- MgZnHg$_{4}$S$_{5}$Se in Cm, no. 8: PET-OMAD-S (machine-learned potential) shear modulus (Hill average) 16.76 GPa, Young's modulus (Hill average) 45.86 GPa, highest zone-centre vibration of the computed cell 347.2 cm⁻¹, energy of mixing from MgZn5S5Se and MgHg5S5Se in the Cm structure 2.708 meV/atom, Poisson's ratio (Hill average) 0.368, longitudinal speed of sound in a polycrystal 3.521 km/s
- MnAs2 in Pnnm: PBEsol+DMFT calculated band gap 0.00 eV
- GaSe in P6$_{3}$/mmc, no. 194: HSE06+D3(BJ) calculated band gap 0.00 eV [experimental value: GaSe (P-6m2): band gap = 2.03 eV (300 K, quoted from Bube 1960)]
- BaCaOS in P6$_{3}$mc, no. 186: PBEsol+D3(BJ) mean electron effective mass 0.35 electron masses
- calcite CaCO$_{3}$, +2.25% equibiaxial strain in (10$\bar{1}$0): DFT (PBEsol) (remark: without LO-TO splitting) highest zone-center phonon frequency 1423 cm⁻¹ [experimental value: CaCO3 (calcite, R-3c): highest zone-centre phonon = 1440 cm⁻¹ (powder, film, micro-Raman)]
- Sn$_{4}$Ge$_{7}$Si in P3m1, no. 156, -3% equibiaxial strain in (0001): r2SCAN meta-GGA density of states within about 0.4 eV of the Fermi level 0.168 states/eV per atom, mean in-plane stress, positive in tension -4.347 GPa
- In$_{3}$GaAl$_{2}$Sb$_{6}$ in Pmm2, no. 25: r2SCAN meta-GGA longitudinal speed of sound in a polycrystal 4.061 km/s, transverse speed of sound in a polycrystal 2.292 km/s, elastic Debye temperature 238.8 K
- Li$_{4}$PoTe in P4/mmm, no. 123: PET-MAD-S 1.6 (machine-learned potential) volume 24.0 Å³ per atom
- SrFe2SiP in I4mm: r2SCAN meta-GGA density of states within about 0.2 eV of the Fermi level 0.677 states/eV per atom
- CaH$_{4}$O$_{2}$BrCl in Cm, no. 8: HSE06 hybrid DFT lowest optical phonon at the zone centre (negative if imaginary) 41.48 cm⁻¹
- NiAs-type BaO in P63/mmc: r2SCAN meta-GGA lowest optical phonon at the zone centre (negative if imaginary) 79.18 cm⁻¹, mean lattice thermal conductivity at 300 K 4.652 W/(m K), lattice thermal conductivity across the c axis at 300 K 4.372 W/(m K), lattice thermal conductivity along the c axis at 300 K 5.211 W/(m K), mean lattice thermal conductivity at 300 K with a single isotope of each element 4.664 W/(m K) [experimental value: BaO (Fm-3m): thermal conductivity = 2.3 W/(m K) (300 K), thermal conductivity = 3 W/(m K) (300 K, experimental value quoted from Landolt-Börnstein), thermal conductivity = 3 W/(m K) (ceramic, 298 K)]
- Li$_{2}$HfF$_{6}$ in P$\bar{3}$1m, no. 162: QSGW calculated smallest direct gap 13.92 eV
- PtMo$_{2}$S$_{3}$Se$_{3}$ in P3m1, no. 156: rVV10 (remark: without LO-TO splitting) highest zone-center phonon frequency 329 cm⁻¹
- Ga2AsSb in Cm, +1.5% uniaxial strain along [100]: PET-OMat-S (machine-learned potential) lowest optical phonon at the zone centre (negative if imaginary) 46.21 cm⁻¹
- FeGa$_{2}$Te$_{4}$ in P$\bar{4}$2m, no. 111, [001] axis strained uniaxially by -2.4%: HSE06 hybrid DFT (remark: not the ground state) calculated band gap 0.88 eV
- SnMn4Y2Si3 in #38: HSE06 hybrid DFT density of states within about 0.2 eV of the Fermi level 0.252 states/eV per atom, spin polarisation near the Fermi level -28.02 %, largest spin moment on one atom 4.105 μB